Crystal & Symmetry & Case & Method & Remark & Calculated VBM–CBM gap [eV] & experiment \\
\hline
Ta₃WCo₂ & #42 & under biaxial strain of +1.5% in the (001) plane, other dimensions fixed & HSE06 & - & 0.00 & - \\
Ta₈Cd & #139 & - & HSE06 & - & 0.00 & - \\
CdMoN₂ & #186 & - & AM05 & - & 0.00 & - \\
IrRh₅Si₄ & #12 & - & PBEsol & - & 0.00 & - \\
HgTl2PbCl4 & C2/m & - & r²SCAN0 & - & 3.32 & - \\
Sn₄MgS₅ & #166 & fixed Pb₄MgS₅ cell & r²SCAN & - & 0.00 & - \\
Al₅P₄As & #82 & under 1.5 GPa pressure & HLE16 & - & 2.74 & - \\
strontium metasilicate & #221 & - & GLLB-SC & - & 5.98 & - \\
CaSrSb & #139 & - & r²SCAN & - & 0.00 & - \\
MgZnTe2 & R3m & +1.5% biaxial strain in the (0001) plane & GLLB-SC & - & 2.01 & - \\
skippenite (Bi₂Se₂Te) & - & biaxial ε∥ = -1.5%, (0001) plane & HSE06+D3(BJ) & - & 1.08 & unstrained Bi2Se2Te (alloy, R-3m): band gap = 0.25 eV (ARPES at 10-80 K) \\
In₂GaP₃ & #156 & biaxial ε∥ = -2.25%, (0001) plane & QSGW & - & 1.81 & - \\
Zr₂CdZn₆ & #191 & - & r²SCAN & - & 0.00 & - \\
Bi2S2Te & C2/m & -0.75% uniaxial strain along [100] & rVV10 & doubtful: it relaxed to a cell whose proportions differ from the given one's by over 8% & 0.90 & - \\
Na₂LiRhH₆ & #164 & - & PBEsol & - & 2.77 & - \\
SiGe₅P₈ & #9 & - & PBEsol & - & 0.45 & - \\